DFT results

Compound, Symmetry, Case, Method, V/N [Å^3/atom], observed
rock-salt titanium mononitride, -, -, RPBE, 9.8, volume 9.51 Å³/atom (diffraction)
TaSiC2, P63mc, +2.4% biaxial strain in the (0001) plane, PBEsol, 12.6, -
ordered Hf0.25Ti0.75, #187, -, r²SCAN, 18.6, -
CaNi2O4, I41/a, -, MACE-MPA-0 (machine-learned potential), 11.2, -
CrLi3S4, #215, -, PBEsol, 25.0, -
Cd2ZnS2Se, Imm2, +1% uniaxial strain along [100], PET-OMat-S (machine-learned potential), 25.3, -
ordered AuCl0.5Br0.5, #156, -, r²SCAN, 25.7, -
delafossite AgAlO2, R-3m, -, PBE+D3(BJ), 11.1, AgAlO2 (P63/mmc): volume 11.09 Å³/atom (diffraction)
rock-salt silver monofluoride, #225, -, PET-OMat-S (machine-learned potential), 15.8, volume 14.89 Å³/atom (diffraction)
AlV6Sb, #200, -, PBE, 14.5, -
InBSb2, R3m, -, r²SCAN, 26.3, -
Sb2SSeI2, #31, uniaxial [010] strain of -1.2%, PBE+D3(BJ), 29.6, -